[PBEsol] trigonal cadmium mercury zinc sulfide (CdHgZn2S4) (P3m1), +1% (0001) biaxial strain: computed Eg^dir = 0.636 eV
[PET-OMAD-S (machine-learned potential)] tetragonal In2CH2 (I-4m2), at the lattice parameters of Y2CH2 (remark: without LO-TO splitting): highest phonon wavenumber at q = 0 (without LO–TO splitting) = 766 cm⁻¹
[BLYP] orthorhombic tin silicide (SnSi5) (Imm2) (remark: without LO-TO splitting): highest phonon wavenumber at q = 0 (without LO–TO splitting) = 465 cm⁻¹
[r2SCAN+rVV10] D03-ordered triiron aluminide: density of states within about 0.2 eV of the Fermi energy = 0.904 states/eV per atom, avg. Fermi velocity vF = 3.140 10⁵ m/s, degree of spin polarisation around EF = -60.74 %, largest local magnetic moment (spin contribution) = 2.496 μB [measured: ordered moment 1.5 μB (for Fe)]